Calculated properties

hexagonal antiperovskite Ba₃SbN
functional: DFT (r2SCAN)
electronic permittivity by r2SCAN: 9.00

Sn₃Ti₂O₁₀ (Cmm2)
functional: DFT (r2SCAN)
electronic permittivity by r2SCAN: 5.03

AlSe (R3m)
functional: DFT (r2SCAN)
electronic permittivity by r2SCAN: 5.60

wurtzite ZnSe (P63mc)
functional: DFT (r2SCAN)
electronic permittivity by r2SCAN: 6.30
lab value: ZnSe (F-43m): electronic permittivity 5.9

TiHfPb₂O₆ (I4mm)
functional: DFT (r2SCAN)
electronic permittivity by r2SCAN: 5.98

SiTeS (P2₁/c)
functional: DFT (r2SCAN)
electronic permittivity by r2SCAN: 6.23

Cd₂MgSe₃ (Imm2)
functional: DFT (r2SCAN)
electronic permittivity by r2SCAN: 5.53

Mg₃TeO₆ (R3̄)
functional: DFT (r2SCAN)
electronic permittivity by r2SCAN: 3.11

Y₂Ba₂O₅ (C2/m)
functional: DFT (r2SCAN)
electronic permittivity by r2SCAN: 3.91

MgBa₂Si₂O₇ (P4̄2₁m)
functional: DFT (r2SCAN)
electronic permittivity by r2SCAN: 2.82

Bi₂Sr₂Se₅ (P3̄m1)
functional: DFT (r2SCAN)
electronic permittivity by r2SCAN: 9.04

Ca3Al2O6 (R-3)
functional: DFT (r2SCAN)
electronic permittivity by r2SCAN: 3.02

tetragonal CdP₂
functional: DFT (r2SCAN)
electronic permittivity by r2SCAN: 8.86
lab value: CdP2 (tetragonal): electronic permittivity 7.7 (single crystal, along c, 300 K, infrared reflectivity oscillator fit)

BiS₂ (C2/m)
functional: DFT (r2SCAN)
electronic permittivity by r2SCAN: 11.67

2H delafossite AlAuO₂
functional: DFT (r2SCAN)
electronic permittivity by r2SCAN: 7.55

Zn₃CdSe₄ (P4̄3m)
functional: DFT (r2SCAN)
electronic permittivity by r2SCAN: 6.46

In₂TeSe (P6̄m2)
functional: DFT (r2SCAN)
electronic permittivity by r2SCAN: 7.71

Nb₃NaO₈ (P2₁/m)
functional: DFT (r2SCAN)
electronic permittivity by r2SCAN: 3.29

wurtzite-kesterite ZnAg₂SiS₄
functional: DFT (r2SCAN)
electronic permittivity by r2SCAN: 5.81

CdMgSi₂As₄ (I4̄)
functional: DFT (r2SCAN)
electronic permittivity by r2SCAN: 9.87

GaHg₂AgS₄ (I4̄2m)
functional: DFT (r2SCAN)
electronic permittivity by r2SCAN: 7.98

Zn4Te3S (P-43m)
functional: DFT (r2SCAN)
electronic permittivity by r2SCAN: 7.32

Li₃ZnCO₇P (P2₁)
functional: DFT (r2SCAN)
electronic permittivity by r2SCAN: 2.61

BiInO3 (Pna21)
functional: DFT (r2SCAN)
electronic permittivity by r2SCAN: 5.45